Simulation summary

delafossite PdCoO2 (R-3m), +3.6% shear strain between [11-20] and [1-100] by DFT (PBEsol) -> density of states within about 0.2 eV of the Fermi level 0.193 states/eV per atom, mean Fermi velocity 4.421 10⁵ m/s, Drude plasma energy (mean over directions) 3.561 eV, resistivity times mean free path, ρλ (mean over directions) 22.56 10⁻¹⁶ Ω m², energy relative to the unstrained cell 3.615 meV/atom, shear stress 3.337 GPa [experiment: unstrained PdCoO2 (R-3m): plasma energy = 4.09 eV (single crystal, in the basal plane, Drude fit to the optical conductivity)]
In3AuBa2 (Cm), P = 8 GPa by optB88-vdW -> density of states within about 0.2 eV of the Fermi level 0.677 states/eV per atom
Mo3CrZrTa (R3m), same cell size and shape as HfZrCrMo3 by r2SCAN meta-GGA (remark: doubtful: the average over energy may be far from the value at the Fermi level itself, and can even change the other way) -> density of states within about 0.2 eV of the Fermi level 0.585 states/eV per atom
Nb5Hf2 (R-3m) by r²SCAN+rVV10 -> density of states within about 0.2 eV of the Fermi level 1.383 states/eV per atom